DFT results

Within vdW-DF2, (C2H8N)2(Br2)Br2 (C2/m) is found to have a magnetic moment of 0.00 Bohr magnetons per atom.

Na2NiFe2O5 (C2/m) was studied in r²SCAN+U, where its cell volume per atom equals 10.2 Å3/atom.

Within r²SCAN+rVV10, Li2BeGeO4 (I-4) (metal: Li) is found to have an onset voltage of reduction relative to lithium of 1.49 V, a first-step Li uptake capacity of 168 mAh/g, an oxidation potential vs. Li metal of 3.75 V and a first-step Li extraction capacity of 336 mAh/g.

Within GGA-PBE, KMn4Sb2As (P4/mmm) is found to have a magnetic moment of 0.00 Bohr magnetons per atom.

barium copper sulfur fluoride (Cmcm) was studied in r²SCAN, where its energy relative to competing phases equals 12 meV per atom.

YRu2B2 (I4/mmm) was studied in r²SCAN, where its magnetic moment equals 0.00 Bohr magnetons per atom.

Within r²SCAN, MgCoGa (Pnma) is found to have a cell volume per atom of 15.3 Å3/atom.

Within GGA-PBE, Cu5Al2B3S10 (C2) is found to have a ΔH_f of -0.51 eV atom⁻¹.

lanthanum titanium oxynitride (I212121) was studied in HSE, where its calculated bandgap equals 2.32 eV.

Within GGA-PBE, lanthanum cobalt manganite (P21/c) is found to have a ΔH_f of -2.44 eV atom⁻¹.

Within GGA-PBE, ZnSO4·H2O (C2/c) is found to have a cell volume per atom of 10.4 Å3/atom. In experiments on it, the volume is 9.83 Å³/atom (diffraction).

LBO (lithium triborate) was studied in DD-r²SCANH, where its minimum direct energy gap less the fundamental gap with the dielectric-dependent hybrid DD-r²SCANH equals 0.00 eV.

Within r²SCAN, GdTi3(BO3)4 (R32) is found to have a cell volume per atom of 10.4 Å3/atom.

Within r²SCAN, cubic rubidium magnesium fluoride is found to have a mass density of 4.14 g cm⁻³, an energy relative to competing phases of -33 meV per atom and a cohesive energy (E_coh) of 4.56 eV atom⁻¹.

Na3Cr5O8 (R-3m) was studied in r²SCAN+U, where its density of states at the Fermi level equals 0.021 per eV per atom.

Within r²SCAN, Pd3Bi2S2 (I213) is found to have a ΔH_f of -0.39 eV atom⁻¹.

W2Te3S (Cm) was studied in r²SCAN+rVV10, where its ΔH_f equals -0.27 eV atom⁻¹.

Within r²SCAN+U, Sm3FeO6 (Cmc21) is found to have a cell volume per atom of 14.3 Å3/atom.

orthorhombic perovskite sodium magnesium hydride was studied in r²SCAN, where its mass density equals 1.52 g cm⁻³, its energy relative to competing phases equals -23 meV per atom and its cohesive energy (E_coh) equals 2.26 eV atom⁻¹.

CdTlAs (Pnma) was studied in r²SCAN+rVV10, where its G equals 20.3 GPa and its modulus of elasticity in tension equals 53.6 GPa.

Within r²SCAN+rVV10, RbV2Se4 (Pnnm) is found to have a site magnetic moment (max.) of 1.37 μB, a volume magnetization μ_0M of 0.00 T and an energetic preference for ferromagnetism over the lowest-lying alternative ordering of -65 meV per magnetic atom.

NaBaFe2O6 (Fm-3m) was studied in r²SCAN, where its site magnetic moment (max.) equals 2.99 μB, its volume magnetization μ_0M equals 0.81 T, its Fermi-level spin polarization magnitude equals 47 % and its energetic preference for ferromagnetism over the lowest-lying alternative ordering equals 84 meV per magnetic atom.

Within HSE, Tl3InBr6 (P21/c) is found to have a calculated smallest direct band-gap energy E_g,dir of 3.07 eV.

Within r²SCAN+U, KV2O4 (P21/m) is found to have a mass density of 3.58 g cm⁻³ and an energy relative to competing phases of 28 meV per atom.

Cr6CSb2N (Fm-3m) was studied in GGA-PBE, where its mass density equals 7.75 g cm⁻³, its energy relative to competing phases equals 167 meV per atom, its cohesive energy (E_coh) equals 4.31 eV atom⁻¹ and its density of states at the Fermi level equals 1.07 per eV per atom.

NbNI (P4/nmm) was studied in r²SCAN+rVV10, where its calculated smallest direct band-gap energy E_g,dir equals 0.29 eV.

Within GGA-PBE, Eu2OBr2 (Ibam) is found to have a cell volume per atom of 26.9 Å3/atom.

Within r²SCAN, NbNiPt (P42nm) is found to have a G of 60.6 GPa and a modulus of elasticity in tension of 167 GPa.

Mn2Co3NiSi2 (R3m) was studied in r²SCAN, where its site magnetic moment (max.) equals 3.36 μB, its volume magnetization μ_0M equals 1.44 T, its Fermi-level spin polarization magnitude equals 100 % and its energetic preference for ferromagnetism over the lowest-lying alternative ordering equals 67 meV per magnetic atom.

marcasite-type ruthenium diarsenide was studied in r²SCAN, where its magnetic moment equals 0.00 Bohr magnetons per atom.

Within GGA-PBE, Tb3W2B10 (P6/mmm) is found to have a compression modulus of 219 GPa.

V2B3 (Cmcm) was studied in r²SCAN, where its G equals 253 GPa and its modulus of elasticity in tension equals 590 GPa.